Calculations on Ba₃Sr₄O₇ in R-3m with DD-RSH-CAM with spin-orbit coupling yield a calculated energy gap of 5.39 eV.
With DD-r²SCANH with spin-orbit coupling, we obtain for AgZn₂InS₄ in I-42m a calculated energy gap of 2.61 eV. In experiments on Ag0.5In0.5ZnS2 (alloy), the optical gap is 1.95 eV (solid solution of ZnS and AgInS2).
With HSE, we obtain for Ca4As2S in I-42d a calculated energy gap of 2.35 eV.
Calculations on MgB₂O₄ in Pbcn with HSE yield a calculated energy gap of 6.99 eV.
With HSE06+D3, we obtain for La₃In₅O₁₂ in Ia-3d a calculated energy gap of 3.81 eV.
Calculations on cubic Y2O3 in Ia-3 with r²SCAN+U+rVV10 yield a calculated energy gap of 4.61 eV. Experimentally, it has a band gap of 5.6 eV (approximate).
Calculations on Sc2O2(TeO3) in P21/c with DD-r²SCANH with spin-orbit coupling yield a calculated energy gap of 5.95 eV.
Calculations on SrGeSe₂ in Pmc2₁ with an optimally tuned hybrid with spin-orbit coupling yield a calculated energy gap of 1.24 eV.
With HSE, we obtain for Ag3Hg2In3Se8 in P-4 a calculated energy gap of 0.61 eV.
Calculations on AgGaTeSe in I2₁2₁2₁ with DD-RSH-CAM with spin-orbit coupling yield a calculated energy gap of 1.47 eV.
Calculations on TiSn₉O₂₀ in C2/m with HSE yield a calculated energy gap of 3.25 eV.
With r²SCAN, we obtain for Co4AlSi3 in R3 a calculated energy gap of 0.00 eV.
Calculations on Mg4VO5 in I4/m with HSE yield a calculated energy gap of 3.33 eV.
With HSE, we obtain for MgMn₅O₈ in I-4m2 a calculated energy gap of 2.96 eV.
With HSE, we obtain for 2H-MoSeS a calculated energy gap of 1.32 eV. In experiments on MoSeS (P3m1), the optical gap is 1.68 eV (film, 1 layer, photoluminescence).
With r²SCAN0, we obtain for Y₁₆Al₁₅CrO₄₈ in P-1 a calculated energy gap of 7.32 eV.
Calculations on chalcopyrite MgSnP₂ with HSE06+D3 yield a calculated energy gap of 2.26 eV.
Calculations on K2MoF5 in Pnma with HSE yield a calculated energy gap of 4.51 eV.
With r²SCAN, we obtain for Sr₃InP₃ in Pnma a calculated energy gap of 1.13 eV.
With DD-RSH-CAM, we obtain for ordered Sc₀.₅Al₀.₅N in Pmc2₁ a calculated energy gap of 4.70 eV.
With HSE, we obtain for CuCdVO₄ in Cmcm a calculated energy gap of 2.34 eV.
Calculations on Ba8Bi16O47S in Cm with HSE yield a calculated energy gap of 2.15 eV.
With rev-vdW-DF2, we obtain for RbInTe in Cmcm a calculated energy gap of 0.00 eV.
With r²SCAN+rVV10, we obtain for Ba₂PtCu in R3m a calculated energy gap of 0.00 eV.
With r²SCAN+rVV10, we obtain for Sr3Al2O6 in R-3c a calculated energy gap of 4.01 eV. Experimentally, Sr3Al2O6 (Pa-3) has a band gap of 6.3 eV.
Calculations on Ba₁₆Zr₃Ti₁₂WO₄₈ in R3m with r²SCANh yield a calculated energy gap of 0.57 eV.
With HSE, we obtain for behierite (TaBO₄) a calculated energy gap of 5.30 eV.
Calculations on Zr₂TiO₆ in Pbcn with HSE yield a calculated energy gap of 5.06 eV.
With HSE, we obtain for Cd₂AsBr in I-42d a calculated energy gap of 1.38 eV.
With G0W0 with spin-orbit coupling, we obtain for ZnAlSbTe in R3m a calculated energy gap of 2.06 eV.
Calculations on Sc₁₅In₁₆AsO₄₈ in R3 with r²SCANh yield a calculated energy gap of 3.22 eV.
With G0W0 with spin-orbit coupling, we obtain for ordered Ga₀.₇₅Al₀.₂₅N in Pm a calculated energy gap of 4.11 eV. In the lab, Ga0.75Al0.25N (alloy) shows an optical gap of 4.2 eV (film, nanostructure, 10 K, approximate absorption edge, waveguide layer in GaN quantum dot heterostructure, photoluminescence excitation).